compound  symmetry  functional  remark  V/N [A^3/atom]  measured
L12 Pt₃Zn  -  PBEsol  -  14.5  volume 14.75 Å³/atom (diffraction)
Ga3Al2AsSb4  Cm  PBEsol  -  27.6  -
germanium  P4₃2₁2  MACE-MPA-0 (machine-learned potential)  -  22.0  volume 20.45 Å³/atom (diffraction)
In₂AlBP₄  Cm  PET-OMat-S (machine-learned potential)  -  20.8  -
PdNiGeSi  P21/m  PET-OMat-S (machine-learned potential)  -  14.5  -
yttrium oxide  R-3c  PET-OMAD-S+D3(BJ) (machine-learned potential)  -  14.0  Y2O3 (Ia-3): volume 14.87 Å³/atom (diffraction)
ScZr₄AlN₂  P-6m2  PBEsol  -  16.9  -
InAl₂N₃  Cm  PET-OMat-S+D3(BJ) (machine-learned potential)  -  12.0  -
Ni₃Sn₂Sb₂  C2/m  MACE-MPA-0 (machine-learned potential)  -  18.7  -
Y4ScInN6  Cm  PBE  -  14.0  -
ordered Hf₀.₅Zr₀.₅O₂  Pmmn  SevenNet-l3i5 (machine-learned potential)  -  11.5  -
HfZrNi₂Sn₂  R3m  PBE  -  19.2  -
HfTiGeSi₃  C2  PBEsol  -  15.2  -
Li  Fm-3m  PBEsol  -  20.0  volume 21.35 Å³/atom (diffraction)
VPt3  Pm-3m  PBE  -  15.0  volume 14.59 Å³/atom (diffraction)
Al₄As₂PSb  Pm  GFN1-xTB (tight binding)  -  22.3  -
Ga₂Al₂P₃As  Pmm2  PBE  -  21.5  -
CoNiAl₂  P4/mmm  r²SCAN  -  11.5  -
PtNiGe₂  Pmn2₁  PBEsol  -  14.8  -
FeCoPd  I4mm  EAM (force field)  doubtful: it relaxed to a cell whose proportions differ from the given one's by over 8%  12.6  -
NbMo₂  P-3m1  PET-MAD-S 1.6 (machine-learned potential)  -  17.0  -
Ga₃BAs₄  P-43m  PBE  -  21.0  -
B2 NiMn  -  MEAM (force field)  -  11.7  volume 13.23 Å³/atom (diffraction)
NbS  P-6m2  PBEsol  -  15.1  volume 15.55 Å³/atom (diffraction)
Pt₄Pd  C2/m  SevenNet-l3i5 (machine-learned potential)  -  15.7  -
zinc-blende Si₀.₅Ge₀.₅  -  PET-MAD-S 1.6 (machine-learned potential)  -  21.4  -
TaMo₂SnSe₄S₄  P3m1  PBE+D3(BJ)  -  19.9  -
β-lanthanum  -  r2SCAN+rVV10  -  35.9  volume 37.13 Å³/atom (diffraction)
SnCSi  P3m1  PBEsol  -  17.2  -
Sc₂InN₃  P-3m1  PBE  -  12.0  -
La2AuAgAl6  P4mm  vdW-DF-cx  -  20.9  -
corundum-type titanium(III) oxide  -  RPBE  -  10.8  volume 10.44 Å³/atom (diffraction)